DFT results

According to TASK, Se (space group Cmme) has a calculated band gap of 1.55 eV. Measurements on Se (P3121) find a band gap of 1.79 eV.
At the CAM-B3LYP level, orthorhombic lutetium sulfide (Lu<sub>2</sub>S<sub>3</sub>) (space group Pnma, #62) shows a calculated band gap of 4.29 eV. As measured, Lu2S3 (R-3c) has a band gap of 3.44 eV (295 K, optical absorption edge).
According to GLLB-SC, tetragonal zircon VBiO<sub>4</sub> (space group I4<sub>1</sub>/amd, #141) has a calculated band gap of 3.92 eV.
At the HISS level, Si2H2Cl4 (space group P21/c) shows a calculated band gap of 6.43 eV.
At the HSE06+D3(BJ) level, triclinic C<sub>14</sub>H<sub>14</sub>N<sub>4</sub>O<sub>4</sub> (space group P-1, #2) shows a calculated band gap of 3.19 eV.
At the HSE06+D3 level, monoclinic C<sub>16</sub>H<sub>11</sub>BrO (space group P2<sub>1</sub>/c, #14) shows a calculated band gap of 2.70 eV.
According to vdW-DF, orthorhombic C<sub>2</sub>H<sub>4</sub>S<sub>2</sub> (space group Pna2<sub>1</sub>, #33) (under an applied pressure of 3 GPa) has a calculated band gap of 1.69 eV.
At the DFT (r2SCAN) level, monoclinic strontium tantalum hydride (SrTaH<sub>7</sub>) (space group P2<sub>1</sub>/m, #11) shows a calculated band gap of 1.85 eV.